DFT results

| Crystal | Space group | System | Theory | Remark | Result | experiment |
|---|---|---|---|---|---|---|
| CdMg3Se2S2 | Pm, no. 6 | superlattice, 2/2 stacking | TPSS | - | calculated band gap 2.20 eV | - |
| iron(II) iodide | - | two-dimensional crystal, parallel bilayer, I-on-I stacking | rev-vdW-DF2 | - | magnetic moment 1.33 Bohr magnetons per atom | - |
| CdMgZn2S4 | P3m1 | - | PBE0@PBE | - | calculated band gap 3.50 eV | - |
| HfZrSiGeO8 | P2, no. 3 | superlattice, 2/2 stacking | SevenNet-l3i5 (machine-learned potential) | - | Hill shear modulus 85.46 GPa; modulus of elasticity (Hill average) 226.9 GPa; Hill-averaged Poisson ratio 0.328; polycrystalline P-wave velocity 7.078 km s⁻¹; transverse wave speed cT in a polycrystalline solid 3.583 km s⁻¹; Debye temperature ΘD from the average sound velocity 548.5 K | - |
| TaCo2Al | P4/mmm, no. 123 | - | GGA-PBE | - | E_form -0.39 eV atom⁻¹ | - |
| TaNbW2C2N2 | Pmm2, no. 25 | superlattice, 3/3 stacking | r²SCAN | - | theoretical density 13.50 g/cm3; mean NN distance 2.209 Å; a-axis length 2.859 Å; lattice constant b 8.806 Å; c lattice constant 10.16 Å; average distance from Ta to its 6 nearest neighbors 2.215 Å | - |
| CdAlGaS4 | P2 | 2 + 2 superlattice | PBE+D3(BJ) | doubtful: it includes the strain energy of another functional's geometry | E_form -0.91 eV atom⁻¹ | - |
| tantalum disulfide | - | two-dimensional crystal, bilayer, one layer rotated by 180°, S directly above S | LDA (VWN) | - | density of states within about 0.2 eV of the Fermi energy 0.497 states/eV per atom | - |
| LaNi2Ge2 | I4/mmm, no. 139 | - | r²SCAN | - | calculated band gap 0.00 eV | band gap = 0 eV (a metal, no gap) |
| CuAu-ordered Ga2PAs | - | - | r²SCAN | - | C33 129.3 GPa; C44 66.09 GPa; Hill-averaged Poisson ratio 0.230; empirically estimated Vickers hardness 7.943 GPa; polycrystalline P-wave velocity 5.622 km s⁻¹; transverse wave speed cT in a polycrystalline solid 3.329 km s⁻¹ | - |
| RuIrCo | P3m1, no. 156 | - | GGA-PBEsol | - | density of states within about 0.4 eV of the Fermi energy 1.211 states/eV per atom; near-EF spin polarization -7.01 %; maximum site-projected spin moment 1.198 Bohr magnetons | - |
| ThPS | P4/nmm, no. 129 | - | r²SCAN | - | a-axis length 3.973 Å; c lattice constant 8.220 Å; theoretical density 7.553 g/cm3; mean NN distance 2.891 Å; average distance from S to its 5 nearest neighbors 2.947 Å | a = 3.986, c = 8.178 Å (295 K, X-ray diffraction) |
| AlGaN2 | P3m1, no. 156 | superlattice, 1/1 stacking | GGA-PBE | - | direction-averaged optical dielectric constant 5.078; directionally averaged long-wavelength refractive index 2.253; birefringence (ne − no) 0.035 | Al0.5Ga0.5N (alloy, P63mc): electronic permittivity = 4.4 (film, in the basal plane, infrared ellipsometry) |
| Y2GaN3 | P-3m1 | - | HSE06@PBE | - | calculated band gap 2.09 eV | - |
| LaYH2O4 | Pm | 1 + 1 superlattice | MACE-MPA-0 (machine-learned potential) | - | max. Γ phonon freq. (computed cell) 3683 cm^-1 | - |
| Ag2InGaSe4 | I-4, no. 82 | superlattice, 1/1 stacking | r²SCAN | - | E_form -0.54 eV atom⁻¹ | - |